DFT results

formula, space group, case, functional, result, expt.
InPdPt, #12, strained +1.8% in shear between [010] and [001], HSE, density of electronic states g(E) within roughly 0.2 eV on either side of the Fermi level 0.240 states/eV per atom; E_strained − E_unstrained 1.078 meV atom⁻¹; shear component of the stress tensor 1.179 GPa, -
Ni4SiGe, Imma, -, r²SCAN, wavenumber of the lowest-lying optical phonon at the Brillouin zone centre (negative if imaginary) 73.88 cm^-1, -
RbMgTlF4, I4mm, on the lattice of KMgTlF4, HSE, computed band gap 5.3 eV, -
HfSnSiGeO₇, #1, under uniaxial strain of -3.6% in the [001] direction, GGA-PBEsol, static dielectric constant κ 20, -
Ag₂AcBSe₃S, #1, -, GGA-PBEsol, wavenumber of the lowest-lying optical phonon at the Brillouin zone centre (negative if imaginary) 38.66 cm^-1, -
GeSi₄, #119, -, HSE, computed Eg^dir 1.057 eV, -
PdP₂O₆, #53, -, r²SCAN, mean high-frequency relative permittivity 3.026; static refractive index n(0) averaged over directions 1.740, -
Nb2Pt3, I4/mmm, -, AM05, computed band gap 0.0 eV, -
vacancy-ordered double perovskite Cs2HfBr6, Fm-3m, started as I4/m, GGA-PBEsol, static dielectric constant κ 7, -
AcLi₂BSe₃S, #8, -, SCAN+rVV10, computed Eg^dir 1.849 eV, -
NiSn, P63/mmc, -, HSE, volume per atom 17 Å³ per atom, volume = 18.18 Å³/atom (diffraction)
CoTiSi, #62, -, DFT-LDA, computed band gap 0.0 eV, -